First-principles data

compound; space group; case; theory; remark; result; experiment
rock-salt MgSe; Fm-3m; +2.4% uniaxial strain along [001]; r2SCAN+D3(BJ); -; ε_s 17.8; -
rhombohedral InGa2B2Bi5; R3m; -; PET-MAD-S 1.6 (machine-learned potential); -; min. optical phonon freq. at Γ (imag. as negative) 26.49 cm^-1; -
orthorhombic BaAgP; Cmcm; -; SCAN0; -; calculated bandgap 1.50 eV; -
rhombohedral Mg2CdZn2Se5; R3m; +1.5% equibiaxial strain in (0001), other strain components zero; HSE; -; calculated smallest direct gap 2.139 eV; -
cubic InZn2Sn; Fm-3m; -; AM05; doubtful; avg. Fermi velocity v_F 9.956 10⁵ m/s; -
NbCu3; P63/mmc; -; BLYP; doubtful: it includes the strain energy of another functional's geometry; formation energy from the elements 0.19 eV atom⁻¹; -
monoclinic Cs4Ca2Te3S; Cm; shear strain of +4.5% between the [001] and [010] directions; GGA-PBEsol; -; ε_s 9.2; -
orthorhombic Rb2Na2TiTe4; C222; -; GGA-PBEsol; -; volume 39.7 A^3/atom; -
In3Al2P2As3; Imm2; +3% shear strain between [100] and [001]; MS0; -; calculated bandgap 1.07 eV; -
monoclinic Rb2Pb2S3; C2/m; -; HISS; -; calculated bandgap 2.07 eV; -
rhombohedral Y2GeSe; R-3m; -; SOGGA; -; volume 23.7 A^3/atom; -
Ag3AuSe2; R32; +2% uniaxial strain along [11-20]; r2SCAN+SOC; -; calculated bandgap 0.15 eV; unstrained Ag3AuSe2 (I4132): band gap 0.9 eV (powder, diffuse reflectance)